Simulation summary

Task: estimate the r2SCAN result for SiGe2P4 [Fd-3m].
Answer: heat of formation 0.2 eV per atom

Task: estimate the HSE06 result for the barium nickel zinc fluoride BaNiZnF6 [P312].
Answer: computed VBM–CBM gap 6.2 eV

Task: estimate the PBEsol result for LiY2AuO2Te2 [P-4m2].
Answer: volume per atom 19 Å³ per atom

Task: estimate the r2SCAN+SOC result for the La-Ga compound La3Ga2 [I4/mmm].
Answer: volume per atom 28 Å³ per atom

Q: What does r2SCAN give for the lanthanum scandium indium nitride La2ScInN4 [P4/mmm]?
A: The theoretical density is 6.507 g/cm3, the average nearest-neighbor distance is 2.481 Å, the unit-cell edge length a is 5.038 Å, the c-axis lattice parameter is 4.963 Å and the mean bond length between the La site and its 6 nearest neighbours is 2.506 Å.

Task: estimate the LDA result for the Ag-In compound Ag5In [R32] (remark: without LO-TO splitting).
Answer: maximum zone-center phonon frequency (no LO-TO splitting) 179 cm^-1

Q: What does HSE06 give for the lanthanum scandium indium nitride La2Sc2InN5 [R3m]?
A: The computed VBM–CBM gap is 1.3 eV.

Q: What does AM05 give for the magnesium selenide MgSe2 [R-3m] (+3.6% isotropic strain within the (0001) plane) (remark: without LO-TO splitting)?
A: The maximum zone-center phonon frequency (no LO-TO splitting) is 272 cm^-1.

Q: What does r2SCAN+D3(BJ) give for YCa2SbO6 [R3]?
A: The hole conductivity effective mass (directional harmonic mean) is 3.077 m₀.

Q: What does r2SCAN give for the vanadium titanium oxide V4TiO8 [C2/m] (remark: not the ground state)?
A: The theoretical density is 4.489 g/cm3, the average nearest-neighbor distance is 1.931 Å, the unit-cell edge length a is 11.12 Å, the b is 3.013 Å, the c-axis lattice parameter is 9.763 Å and the conventional unit-cell parameter β is 120.8 deg.

Task: estimate the SevenNet-0 (machine-learned potential) result for the titanium aluminum indium nitride Ti6Al2InN3 [C2/m].
Answer: volume per atom 14 Å³ per atom

Q: What does r2SCAN+SOC give for A15 Nb3Ir?
A: The volume per atom is 17 Å³ per atom.
Experiment gives Nb3Ir (Pm-3n) a volume of 16.92 Å³/atom (diffraction).

Q: What does PET-MAD-S 1.6 (machine-learned potential) give for In3Al2SbAs4 [R3m]?
A: The heat of formation is -0.4 eV per atom.

Q: What does MACE-MPA-0 (machine-learned potential) give for Zn4Al3GaAs4O4 [P1]?
A: The min. optical phonon freq. at Γ (imag. as negative) is 67.76 cm^-1.

Q: What does MACE-MPA-0 (machine-learned potential) give for BaSrInAsO6 [F-43m]?
A: The bulk modulus B_0 is 138 GPa.

Task: estimate the PET-OMat-S (machine-learned potential) result for the Ti-In-Zn compound Ti2InZn [P4/mmm].
Answer: second-order elastic constant C44 78.58 GPa, Poisson's ratio (Voigt–Reuss–Hill average) 0.281, longitudinal wave velocity of the polycrystalline aggregate 5.021 km s⁻¹, isotropic aggregate V_S 2.771 km s⁻¹ and Debye temperature derived from elastic moduli 354.4 K

Q: What does SOGGA give for infinite-layer SrCuO2 [P4/mmm] ([110]–[001] shear strain: +6.75%)?
A: The min. optical phonon freq. at Γ (imag. as negative) is 133.3 cm^-1.

Task: estimate the PET-MAD-S 1.6 (machine-learned potential) result for ZrTaAlC [P63mc].
Answer: second-order elastic constant C44 126.6 GPa, Poisson's ratio (Voigt–Reuss–Hill average) 0.194, longitudinal wave velocity of the polycrystalline aggregate 5.764 km s⁻¹, isotropic aggregate V_S 3.550 km s⁻¹ and Debye temperature derived from elastic moduli 466.1 K

Task: estimate the r2SCAN result for the strontium magnesium lead sulfide Sr2MgPbS4 [P2/m].
Answer: total (electronic + ionic) dielectric constant 24

Q: What does r2SCAN give for SnSi6C7 [R3m]?
A: The volume per atom is 11 Å³ per atom.

Q: What does r2SCAN give for Cu3SbS4 [P-43m]?
A: The volume per atom is 19 Å³ per atom.
In experiments on Cu3SbS4 (I-42m), the volume is 19.49 Å³/atom (diffraction).

Q: What does PET-OMAD-S (machine-learned potential) give for Ga4Al2N3P3 [P3m1]?
A: The heat of formation is -0.5 eV per atom.

Task: estimate the r2SCAN result for Li3WO3F3 [R3].
Answer: volume per atom 10 Å³ per atom

Q: What does PBEsol give for Rb3SbTe3 [R3m]?
A: The volume per atom is 41 Å³ per atom.